First-principles data

| Crystal | Space group | System | measured | Method | Remark | Result |
|---|---|---|---|---|---|---|
| C40 tungsten silicide | - | - | WSi2 (I4/mmm): bulk modulus 222 GPa | r2SCAN meta-GGA | - | bulk modulus B0 238 GPa |
| wurtzite gallium(III) nitride | - | +3% biaxial strain in the (0001) plane, other dimensions held | unstrained GaN (P63mc): static permittivity 8.9 (300 K) | DFT (PBEsol) | - | static k value 11.6 |
| HfMoPt8 | P-1 | +1.2% uniaxial strain along [001] | - | DFT (PBEsol) | - | volume 15.4 Å³/atom |
| rhombohedral molybdenum(IV) sulfide | - | - | MoS2 (2H, P63/mmc): hole mass 0.8 m_e (in the basal plane, 20 K, ARPES) | GFN1-xTB (tight binding) | doubtful: it relaxed to a cell whose proportions differ from the given one's by over 8% | direction-averaged hole mass mh (harmonic mean) 0.991 m0 |
| YAl3InN5 | Imm2 | - | - | r2SCAN meta-GGA | - | theoretical direct band gap 2.007 eV |
| HfSTe | - | two-dimensional (2D) nanosheet, +0.5% biaxial strain in its plane | - | DFT (PBE) | - | min. optical phonon freq. at Γ (imag. as negative) 85.45 cm^-1 |
| InGaTe2 | I222 | at 4 GPa | - | r2SCAN meta-GGA | - | cell parameter a 6.816 Å; cell length b 7.990 Å; c lattice constant 8.043 Å; density 6.668 g/cm³; mean nearest-neighbour distance 2.830 Å; shortest interatomic distance involving Ga 2.639 Å |
| AgGaSiO4 | I212121 | at 3 GPa | - | DFT-LDA | - | direction-averaged hole mass mh (harmonic mean) 1.554 m0 |
| HfMoCN | P3m1 | - | - | rev-vdW-DF2 | - | density of electronic states g(E) within roughly 0.2 eV on either side of the Fermi level 0.357 states/eV per atom; mean Fermi velocity ⟨vF⟩ 3.957 10⁵ m/s |
| W2S3Se | P-3m1 | +1.2% biaxial strain in the (0001) plane | - | PBE0@PBE | - | theoretical VBM–CBM gap 1.75 eV |
| MnPtAgGa | F-43m | - | - | MACE-MPA-0 (machine-learned potential) | - | elastic constant C11 135.0 GPa; elastic constant C12 138.1 GPa; elastic constant C44 64.15 GPa |
| Co2GeSi | Pmn21 | - | - | RPBE | - | total magnetic moment per atom 0.19 μB per atom |
| Mn2Fe3Pt3 | Pmm2 | - | - | DFT (PBEsol) | doubtful | total magnetic moment per atom 0.74 μB per atom |
| Mg2Hg6SeSTe6 | R3m | - | - | PET-OMat-S (machine-learned potential) | - | min. optical phonon freq. at Γ (imag. as negative) 12.40 cm^-1 |
| TiSi (titanium monosilicide) | Cmmm | - | - | DFT (PBEsol) | - | density of electronic states g(E) within roughly 0.2 eV on either side of the Fermi level 0.566 states/eV per atom |
| Sr3Ir2NiO9 | P63/mmc | - | - | PBE+U | - | cell parameter a 5.646 Å; c lattice constant 14.15 Å |
| CaZnO2 | P3m1 | -4.5% biaxial strain in the (11-20) plane, other dimensions held | - | r2SCAN meta-GGA | - | orientationally averaged electronic relative permittivity εr,∞ 3.807; long-wavelength refractive index n∞ averaged over polarisation directions 1.951 |
| Al3BP3Sb | P3m1 | - | - | PET-OMat-S (machine-learned potential) | - | bulk modulus B0 76 GPa |
| NbSe2 (niobium(IV) selenide) | - | two-dimensional (2D) nanosheet, +0.75% biaxial strain in its plane | - | DFT (PBE) | - | density of electronic states g(E) within roughly 0.2 eV on either side of the Fermi level 0.921 states/eV per atom; strain energy 1.152 meV/atom; average in-plane stress (tensile positive) 0.876 N/m |
| cubic barium titanium oxide | Pm-3m | +0.75% biaxial strain in the (110) plane | unstrained BaTiO3 (Pm-3m): band gap 3.41 eV (thermal gap from high-temperature equilibrium conductivity (above 600 C), conductivity minimum vs PO2) | PW91 | - | theoretical VBM–CBM gap 1.77 eV |
| GaS (gallium monosulfide) | - | two-dimensional (2D) nanosheet, +1% uniaxial strain in its plane, at right angles to a shortest lattice vector, other dimensions held | - | RPBE | - | valence band maximum below the vacuum level 6.01 eV |
| SrPbZrTiO6 | Pmm2 | - | - | HSE06 hybrid DFT | - | theoretical direct band gap 4.378 eV |
| AuCu9In2 | Cmmm | at 6 GPa | - | DFT-LDA | - | density of electronic states g(E) within roughly 0.4 eV on either side of the Fermi level 0.304 states/eV per atom |
| B6N5Sb | P-62m | - | - | rev-vdW-DF2 | doubtful: the gap is so narrow that the bands may be crossed or inverted | theoretical direct band gap 0.130 eV |